Calculated properties

Compound  Space group  System  experiment  Functional  Remark  Result
W₃Nb₂  R-3m  -  -  SevenNet-l3i5 (machine-learned potential)  without LO-TO splitting  highest optical phonon frequency at Γ 205 1/cm
rock-salt SrS  Fm-3m  -  -  PBEsol  -  electron band mass 0.40 mₑ
Ag  Fm-3m  +1.5% biaxial strain in the (001) plane, other dimensions held  -  SCC-DFTB (tight binding)  -  DOS near EF (about ±0.2 eV) 0.346 states/eV per atom; avg. Fermi velocity vF 11.51 10⁵ m/s; energy difference ΔE with respect to the unstrained lattice 5.657 meV per atom; average in-plane stress (tensile positive) 3.065 GPa
antifluorite Rb₂Se  -  -2.25% biaxial strain in the (001) plane, other dimensions held  -  r2SCAN  -  electron band mass 0.33 mₑ
SrZnAsF  P4/nmm  -  -  HSE06@PBE  -  computed Eg 1.45 eV
hcp Zn  P63/mmc  -  volume = 15.21 Å³/atom (diffraction)  WC  -  volume per atom 14.1 Å3/atom
zinc-blende BeSe  F-43m  -  -  PBEsol  -  hole effective mass (harmonic mean over directions) 0.351 mₑ; Hill-averaged shear modulus GH 54.16 GPa; Hill Young's modulus EH 132.8 GPa; elastic stiffness constant C11 132.5 GPa; elastic stiffness constant C12 54.80 GPa
NaCl  -  at 2 GPa  NaCl (Fm-3m) at ambient pressure: a = 5.64 Å (298 K); NaCl (halite, Fm-3m) at ambient pressure: density = 2.2 g/cm³  PBEsol  -  a 5.471 Å; theoretical density 2.370 g/cm3; average nearest-neighbour interatomic distance 2.736 Å; shortest Na–X distance (X in the first shell) 2.736 Å; longest Na bond length in the first coordination shell 2.736 Å; volume strain εV -6.175 %
rock-salt YSe  -  -1% biaxial strain in the (001) plane  unstrained YSe (Fm-3m): volume = 23.19 Å³/atom (diffraction)  PET-MAD-S 1.6 (machine-learned potential)  -  volume per atom 23.5 Å3/atom
D022 TiAl3  I4/mmm  -  -  PET-OMAD-S (machine-learned potential)  -  volume per atom 15.6 Å3/atom
shandite-type Ni₃Sn₂S₂  R-3m  +0.75% biaxial strain in the (0001) plane  unstrained Ni3Sn2S2 (R-3m): resistivity = 40 μΩ cm (polycrystal, 98% dense, 300 K, Linseis LSR3-800)  PBEsol  -  bulk resistivity at room temperature 45.2 μΩ·cm
Ir  -  -  electron–phonon coupling constant = 0.35 (fcc)  PBEsol  -  λ 0.398; electron mean free path (EMFP) at room temperature 9.118 nm
cubic BAs  -  +1.6% uniaxial strain along [001]  unstrained BAs (zincblende, F-43m): band gap = 1.83 eV (single crystal, UV-Vis transmission)  GW (G0W0@PBE)  -  computed Eg 1.63 eV
CdIn₂  Fm-3m  -  -  PBEsol  -  direction-averaged ωp 7.875 eV; direction-averaged resistivity scaling figure of merit (ρ0λ) 10.03 10⁻¹⁶ Ω m²; VRH Poisson's ratio 0.431; polycrystalline longitudinal sound velocity 2.663 km/s; isotropic aggregate VS 0.926 km/s; Debye temperature (elastic) 105.3 K
zinc-blende GaAs  F-43m  -  band gap = 1.42 eV (zincblende, 297 K, earlier measurement quoted from literature)  PBE+D3(BJ)  -  computed direct band gap 0.414 eV
GaN  -  -2% uniaxial strain along [0001]  -  Stillinger-Weber (force field)  -  energy difference ΔE with respect to the unstrained lattice 4.404 meV per atom; applied uniaxial stress (σ > 0 for tension) -6.080 GPa